DFT results

1. rutile-type iridium oxide, ε_[001] = -3%, uniaxial: GGA-PBEsol unit-cell edge length a 4.518 Å, c lattice constant 3.056 Å, D$_{calc}$ 11.94 g/cm³, avg. NN distance r$_{NN}$ 1.951 Å, shortest O nearest-neighbour distance 1.951 Å, longest center-to-vertex distance in the O coordination polyhedron 1.971 Å [measured: unstrained IrO2 (P42/mnm): density = 11.655 g/cm³; unstrained IrO2 (tetragonal, P42/mnm): a = 4.498, c = 3.154 Å]
2. Ga3 Ni2 Y1 (P6/mmm, No. 191): GGA-PBE unit-cell edge length a 9.355 Å, c lattice constant 3.832 Å [measured: a = 8.778, c = 4.143 Å (polycrystal, X-ray powder diffraction)]
3. B3 aluminum phosphide, under 6 GPa pressure: r2SCAN+D3(BJ) static k value 9 [measured: AlP (F-43m) at ambient pressure: static permittivity = 9.8 (compilation)]
4. Ga2SeS (P-6m2): PBE+D4 volume per atom 23 A^3/atom
5. Ta3IrO8 (P2/m): GGA-PBE (remark: doubtful) density of states N(E) averaged over approximately E$_F$ ± 0.4 eV 0.328 states/eV per atom
6. orthorhombic tin selenide (Pnma, No. 62), under +2.25% shear between [001] and [100]: rev-vdW-DF2 harmonic average of the effective mass of holes over crystal directions 0.267 m_0, strain energy per atom 0.657 meV per atom, shear stress τ 0.343 GPa [measured: unstrained SnSe (orthorhombic, distorted NaCl, Pnma): hole mass = 0.15 m_e]
7. cubic barium zirconate (Pm-3m, No. 221), initial space group Amm2: r²SCAN (remark: without LO-TO splitting) highest phonon wavenumber at q = 0 (without LO–TO splitting) 495 cm⁻¹ [measured: highest zone-centre phonon = 516 cm⁻¹ (cubic perovskite, single crystal, infrared reflectivity with Kramers-Kronig analysis)]
8. ordered Sn$_{0.25}$Ge$_{0.75}$ (P-4m2, No. 115), (100) biaxial strain, ε$_∥$ = +2%, ε$_⊥$ = 0: PET-OMAD-S (machine-learned potential) strain energy per atom 7.849 meV per atom, mean in-plane normal stress in the tension-positive convention 2.376 GPa
9. Co1 Ir2 Ni5 Si8 (Pm, No. 6), ε_[010] = +2%, uniaxial: GGA-PBE longest center-to-vertex distance in the Co coordination polyhedron 2.864 Å, mean transverse normal strain -0.784 %
10. Cu2 In1 O4 Sc1 (P-3m1, No. 164), fixed Cu$_2$InAlO$_4$ cell: GGA-PBE lowest zone-center optical phonon frequency (negative if imaginary) 32.11 cm⁻¹
11. AsCuS2 (P3m1): PET-OMAD-S (machine-learned potential) second-order elastic constant C$_{44}$ 23.11 GPa, Hill-averaged Poisson ratio 0.362, longitudinal sound velocity v$_l$ (polycrystalline) 5.151 km s⁻¹, polycrystalline shear wave velocity 2.393 km s⁻¹, Debye characteristic temperature from elastic data 308.1 K
12. Co1 Cu2 Ti1 (P4mm, No. 99), (001) biaxial strain, ε$_∥$ = +1.5%, ε$_⊥$ = 0: MACE-MPA-0 (machine-learned potential) strain energy per atom 5.817 meV per atom, mean in-plane normal stress in the tension-positive convention 4.735 GPa
13. Zn2SSe (P3m1), +3% uniaxial strain along [11-20]: GGA-PBE unit-cell edge length a 3.938 Å, c lattice constant 6.440 Å, D$_{calc}$ 4.551 g/cm³, avg. NN distance r$_{NN}$ 2.389 Å, shortest S nearest-neighbour distance 2.360 Å, longest center-to-vertex distance in the S coordination polyhedron 2.416 Å
14. ordered CuIn$_{0.5}$Al$_{0.5}$O$_2$ (P-3m1, No. 164), +1% (10-10) biaxial strain: HSEsol (remark: doubtful: the step to a band edge, which was taken from another method's bands, may not hold here) theoretical band gap E$_g$ 2.0 eV
15. anatase titanium dioxide (I4$_1$/amd, No. 141), -1% (110) biaxial strain: PET-OMat-S (machine-learned potential) lowest zone-center optical phonon frequency (negative if imaginary) 100.2 cm⁻¹
16. HfSiO4 (Pmma): GGA-PBE volume per atom 23 A^3/atom [measured: HfSiO4 (I41/amd): volume = 10.73 Å³/atom (diffraction)]